Within PBE+D2, Al4Co in I4/m is found to have a density of states within about 0.2 eV of the Fermi level of 0.469 states/eV per atom.
Within DFT (PBEsol), MoB in P-6m2 is found to have a density of states within about 0.2 eV of the Fermi level of 0.888 states/eV per atom, a mean Fermi velocity of 4.211 10⁵ m/s, a Drude plasma energy (mean over directions) of 7.021 eV, a Drude plasma energy (in the basal plane) of 6.412 eV, a Drude plasma energy (along c) of 8.102 eV and a resistivity times mean free path, ρλ (mean over directions) of 5.250 10⁻¹⁶ Ω m².
Within revPBE, B2 AgSc (at 7.5 GPa) is found to have a density of states within about 0.2 eV of the Fermi level of 0.815 states/eV per atom and a mean Fermi velocity of 4.514 10⁵ m/s.
AuLuGe in P6_3mc (+3% biaxial strain in the (0001) plane) was studied in DFT (r2SCAN), where its density of states within about 0.2 eV of the Fermi level equals 0.119 states/eV per atom, its energy relative to the unstrained cell equals 25.50 meV/atom and its mean in-plane stress, positive in tension equals 6.486 GPa.
Nb2TiCN2 in I4/mmm was studied in r²SCAN+D3(BJ)+SOC, where its density of states within about 0.2 eV of the Fermi level equals 0.335 states/eV per atom.
Within DFT (PBEsol), SnCuAg in F-43m is found to have a density of states within about 0.2 eV of the Fermi level of 0.352 states/eV per atom, a mean Fermi velocity of 11.74 10⁵ m/s, a shear modulus (Hill average) of 23.55 GPa, a Young's modulus (Hill average) of 65.16 GPa, an elastic constant C11 of 122.4 GPa and an elastic constant C12 of 78.76 GPa.
Within DFT (r2SCAN), Nb2TaC3 in P-3m1 is found to have a density of states within about 0.2 eV of the Fermi level of 0.326 states/eV per atom, a shear modulus (Hill average) of 220.2 GPa, a Young's modulus (Hill average) of 537.4 GPa, an elastic constant C11 of 602.6 GPa, an elastic constant C12 of 163.8 GPa and an elastic constant C13 of 195.5 GPa.
Within DFT (PBEsol), Li in Fm-3m is found to have a density of states within about 0.2 eV of the Fermi level of 0.496 states/eV per atom, a mean Fermi velocity of 7.966 10⁵ m/s, a Drude plasma energy (mean over directions) of 6.649 eV and a resistivity times mean free path, ρλ (mean over directions) of 9.340 10⁻¹⁶ Ω m². Experimentally, Li (Im-3m) has a plasma energy of 6.4 eV (Drude fit to optical data).